Simulation summary

* SnSi<sub>5</sub> (space group I-4m2): DFT-r2SCAN a-axis lattice constant 3.970 Å, c 16.94 Å, mass density 3.223 g/cm3, mean nearest-neighbor separation 2.408 Å, d<sub>min</sub>(Sn–first shell) 2.549 Å, largest Sn–ligand distance in the first coordination shell 2.549 Å
* CaCdSi (space group P6<sub>3</sub>/mmc): DFT-r2SCAN a-axis lattice constant 4.482 Å, c 8.106 Å, mass density 4.253 g/cm3, mean nearest-neighbor separation 2.821 Å, d<sub>min</sub>(Ca–first shell) 3.287 Å, largest Ca–ligand distance in the first coordination shell 3.287 Å
* YSc<sub>2</sub>Ga<sub>2</sub>N<sub>5</sub> (space group R-3m): DFT-r2SCAN a-axis lattice constant 3.193 Å, c 38.02 Å, mass density 5.760 g/cm3, mean nearest-neighbor separation 2.216 Å
* Lu<sub>3</sub>BiSb<sub>2</sub>O<sub>6</sub> (space group C2/m): DFT-r2SCAN (remark: doubtful: the k-mesh, or the interpolation on it, may be too coarse) a-axis lattice constant 5.878 Å, cell length b 10.27 Å
* Mg3LaAl8 (space group P3m1): DFT-r2SCAN a-axis lattice constant 5.556 Å, c 8.762 Å, mass density 3.032 g/cm3, mean nearest-neighbor separation 2.839 Å
* 1T-HfSe2 (space group P-3m1), at 2 GPa: r²SCAN+D3(BJ) a-axis lattice constant 3.708 Å, c 5.990 Å, mass density 7.830 g/cm3, mean nearest-neighbor separation 2.648 Å, d<sub>min</sub>(Se–first shell) 2.648 Å, largest Se–ligand distance in the first coordination shell 2.648 Å; vs expt.: HfSe2 (CdI2 type, P-3m1) at ambient pressure: a = 3.744 Å; HfSe2 (P-3m1) at ambient pressure: density 7.46 g/cm³
* MnP-type PtGe, -0.75% biaxial strain parallel to (100): DFT-r2SCAN a-axis lattice constant 5.826 Å, cell length b 3.690 Å, c 6.069 Å, mass density 13.63 g/cm3, mean nearest-neighbor separation 2.485 Å, d<sub>min</sub>(Ge–first shell) 2.485 Å; vs expt.: PtGe (Pnma): a = 5.75, b = 3.72, c = 6.11 Å (powder, X-ray diffraction, on the paper's own axes)
* ZrMo<sub>3</sub>S<sub>5</sub>Te<sub>3</sub> (space group P3m1): r²SCAN+D3(BJ) a-axis lattice constant 3.346 Å, c 26.20 Å, mass density 6.029 g/cm3, mean nearest-neighbor separation 2.534 Å
* BaBi2Al2O7 (space group R32), +1.5% biaxial strain in the (0001) plane: DFT-HSE06 a-axis lattice constant 5.607 Å, c 24.06 Å, mass density 5.484 g/cm3, mean nearest-neighbor separation 1.897 Å, d<sub>min</sub>(Bi–first shell) 2.063 Å, largest Bi–ligand distance in the first coordination shell 2.063 Å
* Al<sub>4</sub>PAs<sub>3</sub> (space group R3m), under an applied pressure of 4 GPa: DFT-r2SCAN a-axis lattice constant 3.917 Å, c 38.39 Å, mass density 3.552 g/cm3, mean nearest-neighbor separation 2.386 Å, d<sub>min</sub>(P–first shell) 2.339 Å, largest P–ligand distance in the first coordination shell 2.375 Å
* CuO (space group P4<sub>2</sub>/mmc), +1.2% uniaxial strain parallel to [001]: DFT-r2SCAN a-axis lattice constant 2.878 Å, c 5.187 Å, mass density 6.147 g/cm3, mean nearest-neighbor separation 1.937 Å, d<sub>min</sub>(O–first shell) 1.937 Å, largest O–ligand distance in the first coordination shell 1.937 Å; vs expt.: unstrained CuO (C2/c): density 6.48 g/cm³
* In4AuSb5 (space group Imm2): DFT-r2SCAN a-axis lattice constant 4.617 Å, cell length b 23.06 Å, c 6.377 Å, mass density 6.188 g/cm3, mean nearest-neighbor separation 2.771 Å, mean separation ⟨d⟩ between antimony and its 4 closest neighbors 2.807 Å
* CrB-type VB: DFT-r2SCAN a-axis lattice constant 3.030 Å, cell length b 8.005 Å, c 2.957 Å, mass density 5.718 g/cm3, mean nearest-neighbor separation 2.005 Å, d<sub>min</sub>(B–first shell) 1.787 Å; vs expt.: a = 3.1, b = 8.17, c = 2.98 Å (diffraction, on the paper's own axes), density 5.6 g/cm³ (specific gravity)
* BiGaO3 (space group Pcca), -2.4% uniaxial strain along [001]: DFT-r2SCAN a-axis lattice constant 5.447 Å, cell length b 5.190 Å, c 9.730 Å, mass density 7.888 g/cm3, mean nearest-neighbor separation 1.917 Å, d<sub>min</sub>(Ga–first shell) 1.847 Å; vs expt.: BiGaO3 (Pcca): a = 5.416, b = 5.133, c = 9.937 Å (time-of-flight neutron powder diffraction, on the paper's own axes)
* Be2Hg4TeSe5 (space group Cm), -4.5% biaxial strain in the (001) plane: DFT-HSE06 a-axis lattice constant 6.903 Å, cell length b 11.80 Å, c 7.048 Å, mass density 7.767 g/cm3, mean nearest-neighbor separation 2.339 Å, d<sub>min</sub>(Te–first shell) 2.396 Å
* Au<sub>3</sub>Cu<sub>5</sub> (space group Cmmm), under an applied pressure of 9 GPa: DFT-r2SCAN a-axis lattice constant 7.341 Å, cell length b 7.600 Å, c 3.774 Å, mass density 14.33 g/cm3, mean nearest-neighbor separation 2.595 Å, d<sub>min</sub>(Au–first shell) 2.566 Å